Simulation summary

Calculations on epsilon-OTi (biaxial ε∥ = +4.5%, (0001) plane) with HSE06 (remark: without LO-TO splitting) yield an ω_max(Γ) of 538 cm^-1. With r2SCAN, we obtain for Cd3ZnS3Te (P3m1) (-3% biaxial strain in the (0001) plane) (remark: without LO-TO splitting) an ω_max(Γ) of 328 cm^-1. With MACE-MPA-0 (machine-learned potential), we obtain for AgOP2Sc2 (C2/m) (remark: without LO-TO splitting) an ω_max(Γ) of 455 cm^-1. Calculations on Cl2F2La2Se (R-3m) (uniaxially strained by +2.4% along [1-100], zero transverse strain) with PET-MAD-S 1.6+D3(BJ) (machine-learned potential) (remark: without LO-TO splitting) yield an ω_max(Γ) of 295 cm^-1. With PBEsol, we obtain for Ca2HgO3 (R-3m) (remark: without LO-TO splitting) an ω_max(Γ) of 679 cm^-1. With PBEsol, we obtain for Cd2Si3GeO10 (P-1) (remark: without LO-TO splitting) an ω_max(Γ) of 975 cm^-1. Calculations on Be2Mg2Se3Te (R3m) with PET-MAD-S 1.6 (machine-learned potential) (remark: without LO-TO splitting) yield an ω_max(Γ) of 552 cm^-1. With rVV10, we obtain for LiSO3F (C2/m) (+0.75% biaxial strain in the (001) plane) (remark: without LO-TO splitting) an ω_max(Γ) of 1262 cm^-1. Calculations on GaMn4Pb4Zn3 (Amm2) with r2SCAN (remark: not the ground state; without LO-TO splitting) yield an ω_max(Γ) of 211 cm^-1. Calculations on B19 PtTi with PBEsol (remark: without LO-TO splitting) yield an ω_max(Γ) of 258 cm^-1. With PBEsol, we obtain for SrYZn (P4/nmm) (remark: without LO-TO splitting) an ω_max(Γ) of 150 cm^-1. Calculations on h-BN (P6_3/mmc) (+0.5% [11-20] uniaxial strain) with r2SCAN+rVV10 (remark: without LO-TO splitting) yield an ω_max(Γ) of 1356 cm^-1. When unstrained BN (hexagonal, AA' stacking, P63/mmc) is measured, the highest zone-centre phonon is 1366 cm⁻¹ (Raman spectroscopy). Calculations on CaIn2O6Ti (R3) with r2SCAN (remark: without LO-TO splitting) yield an ω_max(Γ) of 644 cm^-1. Calculations on CuPtZn2 (Cmmm) with PET-OMat-S (machine-learned potential) (remark: without LO-TO splitting) yield an ω_max(Γ) of 225 cm^-1. With PBEsol, we obtain for Ga2AlNP2 (Imm2) (remark: without LO-TO splitting) an ω_max(Γ) of 528 cm^-1. With r2SCAN, we obtain for kotulskite (PdTe) (P6_3/mmc) (ε_biax = +1% in the (0001) plane, all other strains zero) (remark: without LO-TO splitting) an ω_max(Γ) of 164 cm^-1.